| Formula | Space group | System | Theory | Remark | Result | experimental value |
|---|---|---|---|---|---|---|
| Tl₂Se | P3̄m1 | - | MACE-MPA-0 (machine-learned potential) | - | elastic constant C44 7.19 GPa; Poisson's ratio (Hill average) 0.290; longitudinal speed of sound in a polycrystal 1.646 km/s; transverse speed of sound in a polycrystal 0.895 km/s; elastic Debye temperature 90.56 K | - |
| IrMnHfGe | F4̄3m | - | r2SCAN | - | elastic constant C44 85.01 GPa; Poisson's ratio (Hill average) 0.319; longitudinal speed of sound in a polycrystal 4.918 km/s; transverse speed of sound in a polycrystal 2.538 km/s; elastic Debye temperature 346.0 K | - |
| Ni₂FeTi | I4/mmm | lattice fixed to that of TiFePt₂ | PET-OMat-S (machine-learned potential) | - | elastic constant C44 50.68 GPa; Poisson's ratio (Hill average) 0.284; longitudinal speed of sound in a polycrystal 4.279 km/s; transverse speed of sound in a polycrystal 2.350 km/s; elastic Debye temperature 319.9 K | - |
| Al₂NiCo₂Ru | P3m1 | - | r2SCAN | doubtful | elastic constant C44 85.67 GPa; orbital moment of the most magnetic element 0.036 μB; Poisson's ratio (Hill average) 0.281; longitudinal speed of sound in a polycrystal 6.533 km/s; transverse speed of sound in a polycrystal 3.603 km/s; elastic Debye temperature 524.3 K | - |
| CuCo₇ | Fm3̄m | - | BEEF-vdW | - | elastic constant C44 120.9 GPa; largest spin moment on one atom 1.717 μB; Poisson's ratio (Hill average) 0.308; longitudinal speed of sound in a polycrystal 5.668 km/s; transverse speed of sound in a polycrystal 2.986 km/s; elastic Debye temperature 444.4 K | - |
| ScLuLa₂O₆ | P6̄m2 | - | SevenNet-0 (machine-learned potential) | - | elastic constant C44 25.35 GPa; Poisson's ratio (Hill average) 0.355; longitudinal speed of sound in a polycrystal 5.606 km/s; transverse speed of sound in a polycrystal 2.660 km/s; elastic Debye temperature 331.9 K | - |
| TiTe3 | P4/mmm | - | MACE-MPA-0 (machine-learned potential) | - | elastic constant C44 3.93 GPa; Poisson's ratio (Hill average) 0.382 | - |
| LaY2Co2B2N3 | I4/mmm | - | PET-OMat-S (machine-learned potential) | - | elastic constant C44 84.92 GPa; Poisson's ratio (Hill average) 0.272; longitudinal speed of sound in a polycrystal 6.616 km/s; transverse speed of sound in a polycrystal 3.700 km/s; elastic Debye temperature 524.1 K | - |
| Ti₃Te₂Se | R32 | - | PBEsol | - | elastic constant C44 109.6 GPa; Poisson's ratio (Hill average) 0.224; longitudinal speed of sound in a polycrystal 5.433 km/s; transverse speed of sound in a polycrystal 3.238 km/s; elastic Debye temperature 398.9 K | - |
| CdAgCr₄Se₈ | F4̄3m | - | r2SCAN | - | elastic constant C44 21.19 GPa; largest spin moment on one atom 3.056 μB; Poisson's ratio (Hill average) 0.382; longitudinal speed of sound in a polycrystal 4.123 km/s; transverse speed of sound in a polycrystal 1.800 km/s; elastic Debye temperature 215.5 K | - |
| Pb2NiF6 | P-3m1 | - | PBEsol | - | elastic constant C44 28.65 GPa; largest spin moment on one atom 1.647 μB; Poisson's ratio (Hill average) 0.354; longitudinal speed of sound in a polycrystal 3.709 km/s; transverse speed of sound in a polycrystal 1.764 km/s; elastic Debye temperature 251.4 K | - |
| Sn₂MgSrO₆ | R3 | - | MACE-MPA-0 (machine-learned potential) | - | elastic constant C44 43.27 GPa; Poisson's ratio (Hill average) 0.292; longitudinal speed of sound in a polycrystal 5.827 km/s; transverse speed of sound in a polycrystal 3.159 km/s; elastic Debye temperature 444.5 K | - |
| Al₄Ni₂PtW | R3m | - | SevenNet-0 (machine-learned potential) | - | elastic constant C44 18.44 GPa; Poisson's ratio (Hill average) 0.446; longitudinal speed of sound in a polycrystal 4.363 km/s; transverse speed of sound in a polycrystal 1.366 km/s; elastic Debye temperature 194.3 K | - |
| Li₃TeS₃F | R3m | - | SevenNet-l3i5 (machine-learned potential) | - | elastic constant C44 1.89 GPa; Poisson's ratio (Hill average) 0.349 | - |
| Ta3Si5C8 | P3m1 | - | MACE-MPA-0 (machine-learned potential) | - | elastic constant C44 56.75 GPa; Poisson's ratio (Hill average) 0.310; longitudinal speed of sound in a polycrystal 6.489 km/s; transverse speed of sound in a polycrystal 3.402 km/s; elastic Debye temperature 494.6 K | - |
| HfNbCGe | P-3m1 | - | PET-OMAD-S (machine-learned potential) | - | elastic constant C44 124.7 GPa; Poisson's ratio (Hill average) 0.266; longitudinal speed of sound in a polycrystal 5.283 km/s; transverse speed of sound in a polycrystal 2.982 km/s; elastic Debye temperature 402.1 K | - |
| AgPtK₅O₂ | P4/mmm | - | MACE-MPA-0 (machine-learned potential) | - | elastic constant C44 8.21 GPa; Poisson's ratio (Hill average) 0.245; longitudinal speed of sound in a polycrystal 3.227 km/s; transverse speed of sound in a polycrystal 1.876 km/s; elastic Debye temperature 198.7 K | - |
| AlPdMg₂ | P6₃/mmc | - | PET-OMat-S (machine-learned potential) | - | elastic constant C44 43.57 GPa; Poisson's ratio (Hill average) 0.261; longitudinal speed of sound in a polycrystal 5.666 km/s; transverse speed of sound in a polycrystal 3.223 km/s; elastic Debye temperature 405.1 K | - |
| ordered Cd₀.₅Zn₀.₅S₀.₂₅Te₀.₇₅ | R3m | lattice fixed to that of Mg₂Zn₂STe₃ | PET-OMat-S (machine-learned potential) | - | elastic constant C44 15.50 GPa; Poisson's ratio (Hill average) 0.348; longitudinal speed of sound in a polycrystal 3.541 km/s; transverse speed of sound in a polycrystal 1.709 km/s; elastic Debye temperature 185.2 K | - |
| MgCd₂SSe₂ | P3̄m1 | - | PET-MAD-S 1.6 (machine-learned potential) | - | elastic constant C44 34.88 GPa; Poisson's ratio (Hill average) 0.279; longitudinal speed of sound in a polycrystal 4.524 km/s; transverse speed of sound in a polycrystal 2.503 km/s; elastic Debye temperature 300.0 K | - |
| Bi₂SnCu | I4̄2d | - | PET-OMAD-S (machine-learned potential) | - | elastic constant C44 6.23 GPa; Poisson's ratio (Hill average) 0.463; longitudinal speed of sound in a polycrystal 2.518 km/s; transverse speed of sound in a polycrystal 0.665 km/s; elastic Debye temperature 71.24 K | - |
| NiZrGe₂ | P4/nmm | - | PET-OMat-S (machine-learned potential) | - | elastic constant C44 82.26 GPa; Poisson's ratio (Hill average) 0.271; longitudinal speed of sound in a polycrystal 5.136 km/s; transverse speed of sound in a polycrystal 2.878 km/s; elastic Debye temperature 375.8 K | - |
| ordered CsGa₀.₅In₀.₅I₃ | P4/mmm | - | MACE-MPA-0 (machine-learned potential) | - | elastic constant C44 7.03 GPa; Poisson's ratio (Hill average) 0.278; longitudinal speed of sound in a polycrystal 2.335 km/s; transverse speed of sound in a polycrystal 1.294 km/s; elastic Debye temperature 120.9 K | - |
| CuCo₃O | Pm3̄m | - | BEEF-vdW | - | elastic constant C44 58.82 GPa; largest spin moment on one atom 1.333 μB; Poisson's ratio (Hill average) 0.313; longitudinal speed of sound in a polycrystal 5.816 km/s; transverse speed of sound in a polycrystal 3.033 km/s; elastic Debye temperature 455.2 K | - |
| ZrCrAl6 | P4/mmm | - | PET-OMat-S (machine-learned potential) | - | elastic constant C44 86.68 GPa; Poisson's ratio (Hill average) 0.182; longitudinal speed of sound in a polycrystal 7.357 km/s; transverse speed of sound in a polycrystal 4.589 km/s; elastic Debye temperature 597.0 K | - |
| CoGeO₃ | R32 | - | r2SCAN | - | elastic constant C44 79.05 GPa; largest spin moment on one atom 2.593 μB; Poisson's ratio (Hill average) 0.331; longitudinal speed of sound in a polycrystal 7.287 km/s; transverse speed of sound in a polycrystal 3.665 km/s; elastic Debye temperature 573.0 K | CoGeO3 (C2/c): ordered moment 2.86 μB (single crystal, for Co, 3 K, single-crystal neutron diffraction) |
| MoTaTi₂ | P4/mmm | - | EAM (force field) | - | elastic constant C44 95.21 GPa; Poisson's ratio (Hill average) 0.320; longitudinal speed of sound in a polycrystal 5.238 km/s; transverse speed of sound in a polycrystal 2.695 km/s; elastic Debye temperature 349.2 K | - |
| Mg₂Pb₃S₄Se | R3m | - | MACE-MPA-0+D3(BJ) (machine-learned potential) | - | elastic constant C44 43.49 GPa; Poisson's ratio (Hill average) 0.293; longitudinal speed of sound in a polycrystal 3.953 km/s; transverse speed of sound in a polycrystal 2.137 km/s; elastic Debye temperature 250.0 K | - |
| Ni₆HfAs | P4/mmm | - | MACE-MPA-0 (machine-learned potential) | - | elastic constant C44 88.36 GPa; Poisson's ratio (Hill average) 0.309; longitudinal speed of sound in a polycrystal 5.218 km/s; transverse speed of sound in a polycrystal 2.741 km/s; elastic Debye temperature 396.1 K | - |
| SnMg2F6 | P-62m | - | SevenNet-0 (machine-learned potential) | - | elastic constant C44 19.03 GPa; Poisson's ratio (Hill average) 0.329; longitudinal speed of sound in a polycrystal 4.847 km/s; transverse speed of sound in a polycrystal 2.447 km/s; elastic Debye temperature 339.2 K | - |
| LaLuSbBi | R3m | - | MACE-MPA-0 (machine-learned potential) | - | elastic constant C44 42.48 GPa; Poisson's ratio (Hill average) 0.261; longitudinal speed of sound in a polycrystal 3.344 km/s; transverse speed of sound in a polycrystal 1.901 km/s; elastic Debye temperature 197.2 K | - |
| Zn₃Pt₁₂Cr | P4/mmm | - | PET-OMat-S (machine-learned potential) | - | elastic constant C44 88.33 GPa; Poisson's ratio (Hill average) 0.325; longitudinal speed of sound in a polycrystal 3.834 km/s; transverse speed of sound in a polycrystal 1.952 km/s; elastic Debye temperature 263.9 K | - |